Relaxed structures from a DFT study of cubic BN (F-43m) with Se on 3.12% of the N sites (2.7×10²¹ cm⁻³); periodic array of neutral dopants, at the undoped r2SCAN lattice

They can include metastable forms, forms that only their symmetry keeps from distorting, and reference structures, such as a clean host or a free molecule. Many lattices were held, and may come from another functional.

A doped cell (32 B, 31 N and 1 Se atoms), relaxed in r2SCAN on the undoped crystal's lattice:
64
Lattice="7.2194 0 0 0 7.2194 0 0 0 7.2194" pbc="T T T"
B 3.625 0.006 0.006
B 1.811 1.821 0.006
B 5.391 1.828 0.005
B 3.633 3.587 0.005
B 7.213 3.594 0.006
B 5.399 5.408 0.006
B 7.055 0.164 0.164
B 1.969 5.25 0.164
N 0.894 0.946 0.946
N 4.507 0.908 0.908
N 2.713 2.702 0.908
N 6.312 2.712 0.908
N 0.911 4.469 0.946
N 4.517 4.507 0.908
N 2.751 6.308 0.946
N 6.274 6.326 0.946
B 1.811 0.006 1.821
B 5.391 0.005 1.828
B 3.609 1.804 1.804
B 7.214 1.828 1.828
B 1.81 3.587 1.828
B 5.415 3.61 1.804
B 3.633 5.409 1.828
B 7.213 5.408 1.821
N 2.713 0.908 2.702
N 6.312 0.908 2.712
N 0.902 2.707 2.707
N 4.512 2.707 2.707
N 2.713 4.507 2.712
N 6.312 4.507 2.702
N 0.902 6.317 2.707
N 4.512 6.317 2.707
B 3.633 0.005 3.587
B 7.213 0.006 3.594
B 1.81 1.828 3.587
B 5.415 1.804 3.61
B 3.609 3.61 3.61
B 7.214 3.587 3.587
B 1.811 5.408 3.594
B 5.391 5.409 3.587
N 0.911 0.946 4.469
N 4.517 0.908 4.507
N 2.713 2.712 4.507
N 6.312 2.702 4.507
N 0.894 4.469 4.469
N 4.507 4.507 4.507
N 2.751 6.326 4.469
N 6.274 6.308 4.469
B 1.969 0.164 5.25
B 7.055 5.25 5.25
B 5.399 0.006 5.408
B 3.633 1.828 5.409
B 7.213 1.821 5.408
B 1.811 3.594 5.408
B 5.391 3.587 5.409
B 3.625 5.408 5.408
N 2.751 0.946 6.308
N 6.274 0.946 6.326
N 0.902 2.707 6.317
N 4.512 2.707 6.317
N 2.751 4.469 6.326
N 6.274 4.469 6.308
Se 0.902 6.317 6.317
N 4.512 6.317 6.317
